Computed values

beta-cristobalite SiO₂ in No. 122, under uniaxial strain of +2% in the [110] direction | DFT (r2SCAN) | lattice constant a 5.025 Å | lattice constant c 7.296 Å | density 2.167 g/cm³ | mean distance to the nearest neighbour 1.612 Å | shortest distance from Si to its first shell of neighbours 1.612 Å | longest distance from Si to its first shell of neighbours 1.613 Å; vs measured: unstrained SiO2 (phase not stated): density = 2.65 g/cm³ (crystalline); unstrained SiO2 (β-cristobalite, I-42d): a = 5.07, c = 7.17 Å
Ga₃AlBP₅ in No. 160 | hybrid DFT (HSE06) | lattice constant a 3.740 Å | lattice constant c 46.25 Å | density 3.573 g/cm³ | mean distance to the nearest neighbour 2.244 Å | shortest distance from Ga to its first shell of neighbours 2.320 Å | longest distance from Ga to its first shell of neighbours 2.359 Å
InGa₃As₄ in No. 25, under biaxial strain of +1% in the (010) plane | hybrid DFT (HSE06) | lattice constant a 4.128 Å | lattice constant b 8.152 Å | lattice constant c 5.847 Å | density 5.263 g/cm³ | mean distance to the nearest neighbour 2.489 Å | shortest distance from As to its first shell of neighbours 2.461 Å
Mg₄RhPd₂Au in No. 166 | DFT (r2SCAN) | lattice constant a 4.469 Å | lattice constant c 21.92 Å | density 8.014 g/cm³ | mean distance to the nearest neighbour 2.689 Å | shortest distance from Rh to its first shell of neighbours 2.670 Å | longest distance from Rh to its first shell of neighbours 2.717 Å
Ca₂Pb₃O₈ in No. 12 | DFT (r2SCAN) | lattice constant a 11.55 Å | lattice constant b 6.624 Å | lattice constant c 5.554 Å | density 6.947 g/cm³ | mean distance to the nearest neighbour 2.195 Å | β of the conventional cell 111.0 °
NaZnSO₄F in No. 15 | hybrid DFT (HSE06) | lattice constant a 6.711 Å | lattice constant b 8.637 Å | lattice constant c 7.160 Å | density 3.566 g/cm³ | mean distance to the nearest neighbour 1.677 Å | β of the conventional cell 114.1 °
Ga₂AlPAs₂ in No. 119 | DFT (r2SCAN) | lattice constant a 3.957 Å | lattice constant c 16.80 Å | density 4.383 g/cm³ | mean distance to the nearest neighbour 2.414 Å
MgY₂F₈ in No. 12 | hybrid DFT (HSE06) | lattice constant a 9.392 Å | lattice constant b 7.021 Å | lattice constant c 4.595 Å | density 4.095 g/cm³ | mean distance to the nearest neighbour 2.045 Å | β of the conventional cell 108.6 °
HgP2 in P63/mmc, at 2 GPa | rVV10 | lattice constant a 3.297 Å | lattice constant c 14.21 Å | density 6.518 g/cm³ | mean distance to the nearest neighbour 2.614 Å | shortest distance from P to its first shell of neighbours 2.272 Å | longest distance from P to its first shell of neighbours 2.272 Å
BaNiO₃ in No. 186, under uniaxial strain of +1.5% in the [112̄0] direction | DFT (PBEsol) | lattice constant a 5.586 Å | lattice constant c 4.787 Å | density 6.203 g/cm³ | mean distance to the nearest neighbour 2.052 Å | shortest distance from Ba to its first shell of neighbours 2.794 Å | longest distance from Ba to its first shell of neighbours 3.542 Å; vs measured: unstrained BaNiO3 (P63mc): a = 5.631, c = 4.808 Å (diffraction)
RuNO2F6 in Cmmm | r2SCAN+D3(BJ) | lattice constant a 6.835 Å | lattice constant c 5.501 Å | density 3.372 g/cm³ | mean distance to the nearest neighbour 1.640 Å
Sr₂PtH₄ in No. 139 | DFT (r2SCAN) | lattice constant a 3.829 Å | lattice constant c 14.00 Å | density 6.055 g/cm³ | mean distance to the nearest neighbour 2.091 Å
L12 Pt₃In, under biaxial strain of -0.8% in the (111) plane | DFT (r2SCAN) | lattice constant a 4.003 Å | density 18.12 g/cm³ | mean distance to the nearest neighbour 2.816 Å | shortest distance from In to its first shell of neighbours 2.816 Å | longest distance from In to its first shell of neighbours 2.846 Å | strain normal to the (111) plane 0.785 %; vs measured: unstrained Pt3In (Pm-3m): a = 3.988 Å (diffraction); unstrained Pt3In (yixunite, Pm-3m): density = 18.33 g/cm³ (given as specific gravity)
Ti3Pt in Pm-3n, +1% biaxial strain in the (111) plane | DFT (r2SCAN) | lattice constant a 5.036 Å | density 8.808 g/cm³ | mean distance to the nearest neighbour 2.586 Å | shortest distance from Pt to its first shell of neighbours 2.791 Å | longest distance from Pt to its first shell of neighbours 2.840 Å | strain normal to the (111) plane -1.170 %; vs measured: unstrained Ti3Pt (A15, Pm-3n): a = 5.031 Å
TiIrGe in No. 216 | DFT (r2SCAN) | lattice constant a 5.922 Å | density 10.00 g/cm³ | mean distance to the nearest neighbour 2.564 Å
BaPtP in P-6m2 | DFT (r2SCAN) | lattice constant a 4.163 Å | lattice constant c 4.847 Å | density 8.296 g/cm³ | mean distance to the nearest neighbour 2.740 Å